Calculated properties

Li2Pd [P6/mmm, hexagonal]
functional: r²SCAN
cell volume per atom: 14 Å³/atom
experimental value: volume 14.09 Å³/atom (diffraction)

LaCoO3 [Cm, monoclinic]
functional: r²SCAN+U
cell volume per atom: 15 Å³/atom
experimental value: LaCoO3 (Pm-3m): volume 11.15 Å³/atom (diffraction)

AlCrVO7 [P1, triclinic]
functional: r²SCAN+U
cell volume per atom: 18 Å³/atom

BaMnO2 [Cmcm]
functional: r²SCAN
cell volume per atom: 17 Å³/atom

HfPdGa5 [P4/mmm, tetragonal]
functional: r²SCAN
cell volume per atom: 17 Å³/atom

Tc2MnAs [Fm-3m, cubic]
functional: r²SCAN
cell volume per atom: 14 Å³/atom

BaSr3Fe4O11 [Cmmm, orthorhombic]
functional: r²SCAN+U
cell volume per atom: 12 Å³/atom

Ba2Ag2ZnO2Se2 [Cmce, orthorhombic]
functional: r²SCAN+rVV10
cell volume per atom: 20 Å³/atom

KPdF3 [Pm-3m]
functional: r²SCAN
cell volume per atom: 16 Å³/atom

NbCl4 [Immm, orthorhombic]
functional: GGA-PBE
cell volume per atom: 32 Å³/atom
experimental value: NbCl4 (C2/m): volume 24.57 Å³/atom (diffraction)

LiYHfO4 [I-4m2, tetragonal]
functional: HSE
cell volume per atom: 13 Å³/atom

Li4O(O2) [R-3m, rhombohedral]
functional: r²SCAN
cell volume per atom: 9 Å³/atom

SrBe2P2 [I4/mmm]
functional: GGA-PBE
cell volume per atom: 17 Å³/atom

CsTi2F6 [C2/c]
functional: r²SCAN+U
cell volume per atom: 17 Å³/atom

RuCl2F2 [Cmmm]
functional: r²SCAN+rVV10
cell volume per atom: 17 Å³/atom

OsO(PO4) [C2/c, monoclinic]
functional: r²SCAN
cell volume per atom: 12 Å³/atom

Ti2WOs3Si3 [Ima2, orthorhombic]
functional: GGA-PBE
cell volume per atom: 14 Å³/atom

Li5CoO4 [Pmmn]
functional: r²SCAN
cell volume per atom: 9 Å³/atom

LuCoB2 [Pnma, orthorhombic]
functional: r²SCAN
cell volume per atom: 11 Å³/atom

BeF2 [I4_132, cubic]
functional: GGA-PBE
cell volume per atom: 24 Å³/atom
experimental value: BeF2 (P6222): volume 12.43 Å³/atom (diffraction)

PdPtBe2 [P4/mmm, tetragonal]
functional: r²SCAN
cell volume per atom: 11 Å³/atom

Ca5Ir3O12 [P-62m, hexagonal]
functional: GGA-PBE
cell volume per atom: 13 Å³/atom

Cs2LiScI6 [Fm-3m, cubic]
functional: r²SCAN+rVV10
cell volume per atom: 39 Å³/atom

CsAgCoF5 [C2/c]
functional: r²SCAN
cell volume per atom: 17 Å³/atom